Simulation summary

CrO(PO4) (space group P4/n); r²SCAN+U+rVV10; max. atomic moment 0.83 μ_B; magnetisation μ_0M 0.15 T; magnetic energy difference ΔE = E_other − E_FM (lowest-energy other order) 1 meV per magnetic atom
Sc5C (space group R-3m); r²SCAN (remark: the magnetic order is undecided); max. atomic moment 0.66 μ_B; magnetisation μ_0M 0.21 T; absolute DOS spin polarization at E_F 6 %; magnetic energy difference ΔE = E_other − E_FM (lowest-energy other order) 2 meV per magnetic atom
Y3VO6 (space group R-3); r²SCAN+U+rVV10 (remark: the magnetic order is undecided); max. atomic moment 1.59 μ_B; magnetisation μ_0M 0.00 T; magnetic energy difference ΔE = E_other − E_FM (lowest-energy other order) 0.0 meV per magnetic atom
MnZn2Ga (space group P4/mmm); r²SCAN (remark: the magnetic order is undecided); max. atomic moment 3.42 μ_B; magnetisation μ_0M 0.65 T; absolute DOS spin polarization at E_F 14 %; magnetic energy difference ΔE = E_other − E_FM (lowest-energy other order) 3 meV per magnetic atom
SmCoGe (space group Pnma); r²SCAN (remark: 4f moments left out); max. atomic moment 1.45 μ_B; magnetisation μ_0M 0.00 T; absolute DOS spin polarization at E_F 0.00 %; magnetic energy difference ΔE = E_other − E_FM (lowest-energy other order) -67 meV per magnetic atom
Sr5Cr5O14 (space group R-3m); r²SCAN+U; max. atomic moment 2.30 μ_B; magnetisation μ_0M 0.00 T; absolute DOS spin polarization at E_F 99 %; magnetic energy difference ΔE = E_other − E_FM (lowest-energy other order) -68 meV per magnetic atom
MnRhSi (space group Pnma); r²SCAN (remark: the magnetic order is undecided); max. atomic moment 3.77 μ_B; magnetisation μ_0M 1.07 T; absolute DOS spin polarization at E_F 7 %; magnetic energy difference ΔE = E_other − E_FM (lowest-energy other order) 4 meV per magnetic atom
CuGeF6 (space group P-1); r²SCAN; max. atomic moment 0.81 μ_B; magnetisation μ_0M 0.00 T; magnetic energy difference ΔE = E_other − E_FM (lowest-energy other order) -1 meV per magnetic atom
Sr2MnS3 (space group Pnma); r²SCAN+rVV10; max. atomic moment 4.04 μ_B; magnetisation μ_0M 0.00 T; magnetic energy difference ΔE = E_other − E_FM (lowest-energy other order) -72 meV per magnetic atom
V7(PO4)6 (space group P-1); r²SCAN (remark: the magnetic order is undecided); max. atomic moment 1.98 μ_B
V6Ni16Si7 G-phase; r²SCAN; max. atomic moment 1.79 μ_B; magnetisation μ_0M 0.12 T; absolute DOS spin polarization at E_F 4 %; magnetic energy difference ΔE = E_other − E_FM (lowest-energy other order) -30 meV per magnetic atom
Sr3Cu2O5 (space group Immm); r²SCAN+U; max. atomic moment 0.54 μ_B; magnetisation μ_0M 0.00 T; magnetic energy difference ΔE = E_other − E_FM (lowest-energy other order) -143 meV per magnetic atom
Rb2TeF7 (space group C2/c); r²SCAN; max. atomic moment 0.15 μ_B; magnetisation μ_0M 0.00 T; magnetic energy difference ΔE = E_other − E_FM (lowest-energy other order) -1 meV per magnetic atom
LiMn3O6 (space group C2/c); r²SCAN; max. atomic moment 3.25 μ_B; magnetisation μ_0M 0.00 T; magnetic energy difference ΔE = E_other − E_FM (lowest-energy other order) -27 meV per magnetic atom
hexagonal perovskite Ba3MgRu2O9; r²SCAN; max. atomic moment 1.40 μ_B; magnetisation μ_0M 0.00 T
Mg4Fe3GaO4(BO3)4 (space group Pm); r²SCAN+U; max. atomic moment 3.98 μ_B; magnetisation μ_0M 0.00 T; magnetic energy difference ΔE = E_other − E_FM (lowest-energy other order) -17 meV per magnetic atom
La3Y2Bi3 (space group P63/mcm); r²SCAN+rVV10 (remark: the magnetic order is undecided); max. atomic moment 0.36 μ_B; magnetisation μ_0M 0.00 T; absolute DOS spin polarization at E_F 0.00 %; magnetic energy difference ΔE = E_other − E_FM (lowest-energy other order) -1 meV per magnetic atom
R-phase BiFeO3; r²SCAN+U; max. atomic moment 3.90 μ_B; magnetisation μ_0M 0.00 T; magnetic energy difference ΔE = E_other − E_FM (lowest-energy other order) -210 meV per magnetic atom [measured: ordered moment = 3.7 μB (perovskite, for Fe, neutron diffraction); BiFeO3 (rhombohedral R3c): saturation magnetisation = 0.0149 T (film, 298 K, weak ferromagnetism, maximum field 30 kOe, substrate contribution subtracted, magnetic hysteresis loop)]
Fe9Ti7O24 (space group P1); r²SCAN+U+rVV10 (remark: the magnetic order is undecided); max. atomic moment 3.92 μ_B; magnetisation μ_0M 0.78 T; magnetic energy difference ΔE = E_other − E_FM (lowest-energy other order) -33 meV per magnetic atom
Ho3Fe4Ge4 (space group Immm); r²SCAN (remark: 4f moments left out); max. atomic moment 2.65 μ_B; magnetisation μ_0M 0.00 T; absolute DOS spin polarization at E_F 0.00 %; magnetic energy difference ΔE = E_other − E_FM (lowest-energy other order) -81 meV per magnetic atom
ZrTi4N2 (space group R-3m); r²SCAN (remark: the magnetic order is undecided); max. atomic moment 0.24 μ_B; magnetisation μ_0M 0.00 T; absolute DOS spin polarization at E_F 0.00 %; magnetic energy difference ΔE = E_other − E_FM (lowest-energy other order) 0.0 meV per magnetic atom
FeIr3 (space group Pm-3m); r²SCAN; max. atomic moment 3.21 μ_B; magnetisation μ_0M 0.00 T; absolute DOS spin polarization at E_F 0.00 %; magnetic energy difference ΔE = E_other − E_FM (lowest-energy other order) -53 meV per magnetic atom
Cu3(PO4)2 (space group P-1); r²SCAN+U; max. atomic moment 0.75 μ_B; magnetisation μ_0M 0.00 T; magnetic energy difference ΔE = E_other − E_FM (lowest-energy other order) -9 meV per magnetic atom [measured: ordered moment = 0.68 μB (for Cu)]
CuMgP2O7 (space group P21/c); r²SCAN+U; max. atomic moment 0.76 μ_B; magnetisation μ_0M 0.00 T; magnetic energy difference ΔE = E_other − E_FM (lowest-energy other order) -4 meV per magnetic atom
Fe3Co4Al (space group Im-3m); r²SCAN; max. atomic moment 3.05 μ_B; magnetisation μ_0M 1.90 T; absolute DOS spin polarization at E_F 62 %; magnetic energy difference ΔE = E_other − E_FM (lowest-energy other order) 205 meV per magnetic atom
La2FeAlO6 (space group R-3); r²SCAN+U; max. atomic moment 4.00 μ_B; magnetisation μ_0M 0.00 T; magnetic energy difference ΔE = E_other − E_FM (lowest-energy other order) -12 meV per magnetic atom
Ca2MnTiO6 (space group P21/c); r²SCAN+U; max. atomic moment 2.55 μ_B; magnetisation μ_0M 0.00 T; magnetic energy difference ΔE = E_other − E_FM (lowest-energy other order) -8 meV per magnetic atom
NaCu(SO4)F (space group C2/c); r²SCAN+U+rVV10; max. atomic moment 0.77 μ_B; magnetisation μ_0M 0.00 T; magnetic energy difference ΔE = E_other − E_FM (lowest-energy other order) -16 meV per magnetic atom
RuAs2O6 (space group P42/mnm); r²SCAN (remark: the magnetic order is undecided); max. atomic moment 0.62 μ_B; magnetisation μ_0M 0.00 T; absolute DOS spin polarization at E_F 0.00 %; magnetic energy difference ΔE = E_other − E_FM (lowest-energy other order) -4 meV per magnetic atom
AlVO3 (space group R-3); r²SCAN+U (remark: the magnetic order is undecided); max. atomic moment 1.49 μ_B; magnetisation μ_0M 0.00 T
lacunar spinel GaMo4S8 (space group F-43m); r²SCAN (remark: the magnetic order is undecided); max. atomic moment 0.18 μ_B; magnetisation μ_0M 0.05 T; magnetic energy difference ΔE = E_other − E_FM (lowest-energy other order) 1 meV per magnetic atom
Au11V6O26 (space group P-1); r²SCAN+U (remark: the magnetic order is undecided); max. atomic moment 0.37 μ_B; magnetisation μ_0M 0.02 T; absolute DOS spin polarization at E_F 67 %; magnetic energy difference ΔE = E_other − E_FM (lowest-energy other order) -1 meV per magnetic atom